Simulation summary

| Formula | Space group | Case | experiment | Functional | Remark | Result |
|---|---|---|---|---|---|---|
| ordered W₀.₂₅Mo₀.₇₅S₂ | Imm2 | Fe replacing Mo (site 2 of 2), substituted fraction x = 1/6 | - | GGA-PBE | - | net spin magnetic moment per cell 2 μ_B; highest spin moment of any atom 1.929 μ_B |
| orthorhombic lithium magnesium nitride | - | neutral H at an interstitial site, 24-site supercell, all Δμ = 0 relative to the elemental phases | - | LAK | doubtful: it includes the strain energy of another functional's geometry | formation energy E_f 2.36 eV |
| NbSSe | - | P replacing Se in a sheet, 8.33% P substitution | - | r2SCAN+rVV10 | doubtful: the cells may differ in a second way, such as a distortion that only some of them made, so their differences needn't come from the stated change | near-Fermi-level density of states (DOS, window half-width ≈ 0.4 eV) 0.619 states/eV per atom |
| GeTe (germanium telluride) | Ibam | two-dimensional (2D) nanosheet, 1L | - | HSE | - | VBM depth below vacuum 4.97 eV |
| HgSe (mercury selenide) | - | (110)-cut slab, thickness t ≈ 9 Å | - | GGA-PBEsol | - | unit-cell edge length a 4.346 angstrom; b 6.146 angstrom; mean nearest-neighbour (NN) spacing 2.589 angstrom; height difference Δz between the highest and lowest atoms 6.929 angstrom |
| ZnBeS₂ (112̄0) | R3m | 9.0 Å thick film | - | GGA-PBEsol | - | surface energy γ 0.52 J/m^2 |
| ordered Sn₀.₇₅Si₀.₂₅O₂ | P2/m | - | - | optB88-vdW | doubtful: it includes the strain energy of another functional's geometry | E_form -1.87 eV/atom |
| Si₃CGe₂ | P3m1 | neutral Ge-on-Si antisite (next to 1 C), 24-atom supercell | - | SCAN | - | near-Fermi-level density of states (DOS, window half-width ≈ 0.4 eV) 0.112 states/eV per atom |
| Zr₆CN₅ (100) | C2/m | 9.7 Å thick film | - | PW91 | - | calculated electronic band gap 0.00 eV |
| ordered In₀.₅Ga₀.₅P | R3̄m | neutral Ga-on-P antisite, 28-site supercell, all Δμ = 0 relative to the elemental phases | - | MACE-MPA-0 (machine-learned potential) | - | formation energy E_f 0.03 eV |
| rock-salt tantalum carbide (110) | Fm3̄m | 11.0 Å thick film | TaC (Fm-3m): work function 3.93 eV (298 K) | vdW-DF-C09 | - | work function Φ 3.99 eV |
| Ti₂CN (110) | P4/mmm | 8.5 Å thick film | - | GGA-PBEsol | - | mean nearest-neighbour (NN) spacing 2.058 angstrom; slab thickness between the outermost nuclei 6.493 angstrom; shortest interatomic distance d_min 1.973 angstrom |
| Hf₅Ta₃Si₈ | Pmm2 | - | - | r²SCAN | doubtful: it includes the strain energy of another functional's geometry | E_form -0.35 eV/atom |
| ordered WS₁.₅Se₀.₅ | C2/m | two-dimensional (2D) nanosheet, 2-layer | - | PBE+D3(BJ) | - | electron affinity 4.09 eV |
| rock-salt hafnium nitride | Fm3̄m | neutral N vacancy defect, 32-atom supercell | - | r²SCAN | - | near-Fermi-level density of states (DOS, window half-width ≈ 0.4 eV) 0.305 states/eV per atom |
| Bi2Sb2SeTe5 | C2/m | sheet, 1 layer | - | DFT-LDA | doubtful: it includes the strain energy of another functional's geometry | E_form -0.12 eV/atom |
| AlGaInN₃ | Cm | - | - | DFT-LDA | - | hole eff. mass (directional harmonic avg.) 0.455 mₑ |
| B2AsSb | R3m | (11-20) surface, 7.1 Å film | - | HSE | - | calculated electronic band gap 1.05 eV |
| Ti₄Zr₂TaHfSi₈ | Cm | - | - | GGA-PBEsol | - | Hf–neighbour distance averaged over the 7 closest atoms 2.723 angstrom; Ta–neighbour distance averaged over the 7 closest atoms 2.701 angstrom |
| VScTe₁₀ | Amm2 | two-dimensional (2D) nanosheet, 2-layer | - | PBE+D3(BJ) | - | magnetic moment 0.07 μ_B/atom |
| rutile VO2 | P42/mnm | (001) surface, 4.2 Å film | - | GGA-PBEsol | - | surface energy γ 1.65 J/m^2 |
| In4Al2PAs5 | Cm | - | - | PW91 | - | effective mass of electrons 0.04 mₑ |
| BP (boron phosphide) | - | O replacing P in a sheet, substituted fraction x = 1/16 | - | DFT-LDA | - | highest spin moment of any atom 0.117 μ_B |
| Al₄CuPt | P4/mmm | Co replacing Cu, substituted fraction x = 1/4 | - | GGA-PBEsol | - | unit-cell edge length a 4.099 angstrom; c lattice constant 5.822 angstrom; ⟨d⟩ from the doped site to its 8 NNs 2.422 angstrom; ΔV_atom/V_atom -0.851 % |
| PbF₄ (lead tetrafluoride) | I4/mmm | - | volume 14.48 Å³/atom (diffraction) | PET-OMAD-S+D3(BJ) (machine-learned potential) | - | mean atomic volume 14.7 Å³/atom |
| Cu3Au-type Ir₃Hf | - | neutral O at an interstitial site, 32-atom host supercell, Hf-rich regime | - | r²SCAN | - | formation energy E_f 0.44 eV |
| NbFeSe₄ | Cm | two-dimensional (2D) nanosheet, 2-layer | - | r2SCAN+rVV10 | doubtful | work function Φ 5.04 eV |
| In2GaAsSb2 | Imm2 | (010) surface, 5.7 Å film | - | GGA-PBEsol | - | work function Φ 4.92 eV |
| MoPt2-type Ni₂V (001) | - | 15.0 Å thick film | - | DFT-LDA | - | calculated electronic band gap 0.00 eV |
| CuPt-ordered GaP₀.₅As₀.₅ (112̄0) | R3m | 5.9 Å thick film | - | DFT-LDA | - | VBM depth below vacuum 5.27 eV |
| ordered In₀.₅Ga₀.₅Te | I222 | - | - | DFT-LDA | doubtful: the cell and its end members may not have kept one structure | enthalpy of mixing ΔH_mix from the I4/mcm end members InTe and GaTe 6.986 meV atom⁻¹ |
| NbMnP | Pnma | - | - | GGA-PBE | - | magnetic moment 0.35 μ_B/atom |